DFT results

compound & symmetry & system & functional & remark & result & lab value \\
\hline
tin silicide (SnSi₃) & P3m1 & at a pressure of 3 GPa & GFN1-xTB (tight binding) & without LO-TO splitting & highest optical phonon frequency at Γ 476 cm^-1 & - \\
SnGeSe4 & P2/m & -1% uniaxial strain along [001] & PBE+D3(BJ) & - & mean atomic volume 23.7 Å³/atom & - \\
manganese orthotellurate & R3̄ & - & PBE+U & not the ground state & maximum local spin moment 4.533 μB & - \\
yttrium nickel borocarbide & I4/mmm & uniaxially strained by -3% along [001], zero transverse strain & PBE & - & computed band gap Eg 0.00 eV & unstrained YNi2B2C (I4/mmm): band gap 0 eV (a metal, no gap) \\